DFT results

At the DFT-PBEsol level, the (100) face of Cs2PdI6 (space group No. 139) (13.3 Å thick) shows a surface energy γ of 0.13 J/m2.
At the DFT-PBEsol level, the (100) face of Hf2GaSi (space group No. 31) (7.4 Å thick) shows an E_vac − E_F of 4.12 eV.
At the PBE0@PBE level, a free-standing 2D crystal of 3R-InSe (3-layer stack) shows a calculated VBM–CBM gap of 1.88 eV. When InSe (gamma, layered, R3m) is measured, the optical gap is 1.9 eV (few layers, 2 layers, photoluminescence).
At the DFT-PBE level, a Li_i^{0} center in Ba2ZrNbO6 (space group No. 123) (30-atom host supercell, chemical potentials taken from the elemental phases) shows an E_form of 1.54 eV.
According to MS2, the (010) face of GeSiO4 (space group No. 65) (15.3 Å thick) has a calculated direct band gap of 2.647 eV.
At the DFT (LDA) level, a Se_Cl center in a sheet of VOCl (25% Se doping) shows a density of electronic states g(E) within roughly 0.4 eV on either side of the Fermi level of 0.712 states/eV per atom, an electron spin polarization in an energy window around E_F of 84.02 %, a total spin magnetic moment of the cell of 6.979 μ_B and a largest on-site spin moment of 1.792 μ_B.
According to DFT-r2SCAN, the (001) face of rock-salt YbTe (6.2 Å thick) has an EA of 2.97 eV.
According to DFT-PBEsol, the (010) face of Pb2ZrTiO6 (space group No. 38) (16.0 Å thick) has an ionization energy of 5.49 eV.
At the DFT (LDA) level, Sr16H16Br15Cl (space group No. 107) shows a calculated largest gap near E_F of 3.741 eV and a calculated energy gap between occupied and unoccupied states of 3.741 eV.
According to r2SCAN+D3(BJ), ScAlN2 (space group No. 12) has an E_form of -1.77 eV atom⁻¹.
According to DFT-PBE, RhAl3 (space group No. 123) has a density of electronic states g(E) within roughly 0.4 eV on either side of the Fermi level of 0.402 states/eV per atom.
According to PBE+D3(BJ), a free-standing 2D crystal of Pt2SSe2Te (space group No. 156) (2-layer stack) has a cleavage energy of 0.79 J/m2.
According to rev-vdW-DF2, a (010) thin film of NiTi (approximately 10 Å thick, with Pt on the outermost Ni sites) has a density of electronic states g(E) within roughly 0.2 eV on either side of the Fermi level of 1.196 states/eV per atom.
At the DFT-r2SCAN level, Sr2LaTaAs4 (space group No. 12) shows a density of electronic states g(E) within roughly 0.2 eV on either side of the Fermi level of 0.150 states/eV per atom.
According to DFT-PBE, La3In8Pb (space group Pmmm) (remark: doubtful) has a density of electronic states g(E) within roughly 0.4 eV on either side of the Fermi level of 0.445 states/eV per atom.
According to DFT-PBE, an O_i^{0} center in BaCuB2O5 (space group No. 5) (27-atom simulation cell) has a total spin magnetic moment of the cell of 1 μ_B and a largest on-site spin moment of 0.469 μ_B.
According to MACE-MPA-0 (machine-learned potential), the (010) surface of orthorhombic NiGe (space group Pnma) (7.0 Å film) has a surface energy γ of 1.34 J/m2.
At the DFT (LDA) level, ScTaO4 (space group No. 119) shows an E_form of -3.58 eV atom⁻¹.
According to DFT-PBE, Ga substituting for Si in Ge3Si3N8 (space group R3) (1 in 6) has a substitution energy of 2.66 eV.
At the DFT-PBEsol level, the (100) face of HfTiGe2Si2 (space group No. 5) (6.5 Å thick) shows an E_vac − E_F of 4.19 eV.
At the DFT-PBEsol level, a Bi_Si center (site 2 of 2) in SiO2 (space group No. 119) (10% Bi doping) shows a total spin magnetic moment of the cell of 1 μ_B and a largest on-site spin moment of 0.182 μ_B.
According to DFT (LDA), a V_Zn^{0} center (site 1 of 6) in Zn3S2Se (space group No. 8) (36-atom simulation cell) (remark: doubtful) has a total spin magnetic moment of the cell of 0.069 μ_B.
At the PET-MAD-S 1.6 (machine-learned potential) level, the (100) face of Pb4SnSe5 (space group No. 139) (4.4 Å thick) shows a surface energy γ of 0.21 J/m2.
At the DFT-PBEsol level, the (110) face of Ir (16.3 Å thick) shows an E_vac − E_F of 5.07 eV. Experimentally, it has a work function of 5.42 eV (single crystal, (110) face, recommended value from a review of measurements).
According to DFT-r2SCAN, a Zn_Pt center in PtAgCuIn (space group No. 47) (25% Zn doping) (remark: doubtful: the k-mesh, or the interpolation on it, may be too coarse) has a density of electronic states g(E) within roughly 0.4 eV on either side of the Fermi level of 0.311 states/eV per atom.
According to DFT-PBEsol, the (010) face of Li4GeSiS6 (space group No. 8) (17.7 Å thick) has an EA of 3.64 eV.
According to PET-MAD-S 1.6 (machine-learned potential), a Se_S^{0} center in SnGeSSe (space group No. 160) (28-atom host supercell, chemical potentials taken from the elemental phases) has an E_form of 0.09 eV.
At the SCAN level, the (11-20) face of In2AlP2As (space group No. 156) (4.1 Å thick) shows an ionization energy of 5.71 eV.
At the AM05 level, CoTe (space group No. 194) (remark: doubtful: the average over energy may be far from the value at the Fermi level itself, and can even change the other way) shows a density of electronic states g(E) within roughly 0.4 eV on either side of the Fermi level of 0.854 states/eV per atom.
At the PBE0@PBE level, a sheet of CdBiO2Cl (space group P21/m) (2 layers) shows an ionization energy of 8.32 eV.
According to r2SCAN+D3(BJ), a sheet of SnGeS4 (space group P2/m) (1 layer) (remark: doubtful: it includes the strain energy of another functional's geometry) has a cleavage energy of 0.28 J/m2.
At the DFT-PBEsol level, the (100) face of D023 ZrAl3 (space group No. 139) (10.0 Å thick) shows an average distance from each atom to its closest neighbor of 2.817 Å, a film thickness t from the outermost nuclear positions of 8.334 Å and a minimum distance between any two atoms of 2.784 Å.